{"formula": "hexagonal B2Ir3La", "sg": "P6/mmm, no. 191", "xc": "HSE06", "volume [Å³/atom]": 13.6, "observed": "volume 13.82 Å³/atom (diffraction)"}
{"formula": "trigonal Ba3C6F5", "sg": "P3m1, no. 156", "xc": "r²SCAN", "volume [Å³/atom]": 14.7}
{"formula": "triclinic CaO4V2", "sg": "P-1, no. 2", "xc": "r2SCAN+U", "volume [Å³/atom]": 12.1, "observed": "CaO4V2 (Pnma): volume 10.54 Å³/atom (diffraction)"}
{"formula": "orthorhombic O4Zr3", "sg": "Amm2, no. 38", "xc": "PBEsol", "volume [Å³/atom]": 11.6}
{"formula": "orthorhombic B2Ta5W4", "sg": "Cmmm, no. 65", "case": "without spin polarization", "xc": "r²SCAN", "volume [Å³/atom]": 14.8}
{"formula": "tetragonal AsMn3N", "sg": "P-4m2, no. 115", "xc": "r²SCAN", "volume [Å³/atom]": 13.8}
{"formula": "MoSi2-type Al2Fe", "sg": "I4/mmm, no. 139", "xc": "r²SCAN", "volume [Å³/atom]": 12.7}
{"formula": "tetragonal AlFe2MgN4", "sg": "I-4, no. 82", "xc": "r²SCAN", "volume [Å³/atom]": 11.1}
{"formula": "monoclinic Ni3O5Si", "sg": "C2/m, no. 12", "xc": "r²SCAN", "volume [Å³/atom]": 9.4}
{"formula": "orthorhombic K2LaMoO5", "sg": "Pnma, no. 62", "xc": "r²SCAN", "volume [Å³/atom]": 15.6}
{"formula": "monoclinic Be2N8Si5", "sg": "P2_1/m, no. 11", "xc": "r²SCAN", "volume [Å³/atom]": 9.2}
{"formula": "cubic Co2MnNb", "sg": "Fm-3m, no. 225", "xc": "r²SCAN", "volume [Å³/atom]": 13.2}